First-principles data

* BaGeLi2O4 (No. 121): r2SCAN cell volume per atom 13 Å3/atom
* BaPtSb (No. 194): r2SCAN cell volume per atom 30 Å3/atom
* PtScSn (No. 216): PBEsol heat of formation -1.0 eV/atom
* CdGeO3 (P-31c): HSE06 heat of formation -1.5 eV/atom
* Au2Si2Y (No. 139), element: Au: PBEsol, harmonic Au RMS thermal displacement per Cartesian direction at 298 K from PBEsol 0.098 angstrom
* Na3AlP2 (Ibam): r2SCAN+rVV10 maximum stress-optic coefficient 18.7 per TPa, maximum acousto-optic figure of merit M_2 for longitudinal waves 5.40 10⁻¹⁵ s³/kg, max. Brillouin FOM (n⁷p²/ρv) 158.5 10⁻⁹ m² s/kg
* Cu2I4Zn (No. 121): HSE06 calculated band-gap energy 3.1 eV; vs measured: Cu2I4Zn (I-42m): band gap = 3.1 eV (film, optical absorption)
* MoTc3Zr2 (No. 166): r2SCAN cell volume per atom 17 Å3/atom
* BaTl (No. 221): r2SCAN magnetic moment per atom 0.0 μ_B/atom
* BiS2Ti (No. 166): r2SCAN mean interband contribution to Im ε between 800 and 2500 nm 20.3, ⟨σ_abs⟩/V over the 700–1350 nm band for a small sphere in H₂O 9.0 μm² per μm³, ⟨σ_abs⟩/V over the 400–700 nm band for a small sphere in H₂O 23.6 μm² per μm³
* CuKNa2O2 (No. 107): r2SCAN+rVV10 heat of formation -1.2 eV/atom
* Zr2MoAu (P4/mmm): anisotropic Eliashberg theory in PBEsol critical temperature within the anisotropic Migdal–Eliashberg formalism 1.8 K